| Formula | Symmetry | Case | Theory | Remark | Result | measured |
|---|---|---|---|---|---|---|
| AlCr2ScS6 | R3, No. 146 | - | DD-RSH-CAM | - | calculated max. energy gap near E_F 1.753 eV; calculated ε(lowest unoccupied) − ε(highest occupied) 1.753 eV; largest single-site spin moment (m_max) 3.047 μ_B | - |
| zinc molybdate (ZnMoO4) | P2/c, No. 13 | oxygen-site bromine (Br_O) (2-fold site), substituted fraction x = 1/16 | GGA-PBEsol | doubtful | calculated max. energy gap near E_F 2.200 eV | undoped ZnMoO4 (wolframite, P2/c): band gap 3.22 eV |
| c-silicon | - | lead on a lattice site (Pb_Si), substituted fraction x = 1/54 | r2SCAN+rVV10 | - | calculated max. energy gap near E_F 0.637 eV; calculated ε(lowest unoccupied) − ε(highest occupied) 0.637 eV | undoped Si (diamond structure, Fd-3m): band gap 1.1 eV (0 K) |
| IGZO (InGaZnO4) | R3m, No. 160 | indium-site iridium (Ir_In), substituted fraction x = 1/7 | LDA | - | calculated max. energy gap near E_F 1.205 eV; calculated ε(lowest unoccupied) − ε(highest occupied) 0.111 eV | undoped InGaZnO4 (R-3m): band gap 3.27 eV (powder, optical gap) |
| HfSSe | P1, No. 1 | selenium-site phosphorus (P_Se) (site 1 of 5), substituted fraction x = 1/10 | HSE06+D3(BJ) | - | calculated max. energy gap near E_F 1.061 eV; calculated ε(lowest unoccupied) − ε(highest occupied) 0.000 eV | - |
| TlGeI3 | Pnma | Pb substituting for Tl, 1 in 8 | HSE | - | calculated max. energy gap near E_F 2.078 eV; calculated ε(lowest unoccupied) − ε(highest occupied) 0.000 eV | - |
| Cu2MgSiS4 | Pmn21, No. 31 | silicon-site rhenium (Re_Si), substituted fraction x = 1/4 | HSEsol | - | calculated max. energy gap near E_F 1.021 eV; calculated ε(lowest unoccupied) − ε(highest occupied) 1.021 eV; net spin magnetization integrated over the cell 1 μ_B; largest single-site spin moment (m_max) 0.537 μ_B | undoped Cu2MgSiS4 (Pmn21): band gap 3.2 eV (powder, UV/Vis/NIR diffuse reflectance) |
| 2H-molybdenum ditelluride | P63/mmc, No. 194 | molybdenum-site manganese (Mn_Mo), substituted fraction x = 1/8 | DD-RSH-CAM | - | calculated max. energy gap near E_F 0.265 eV; calculated ε(lowest unoccupied) − ε(highest occupied) 0.265 eV; net spin magnetization integrated over the cell 1 μ_B; largest single-site spin moment (m_max) 4.179 μ_B | undoped MoTe2 (2H, P63/mmc): band gap 0.88 eV (300 K, infrared measurement at ambient conditions) |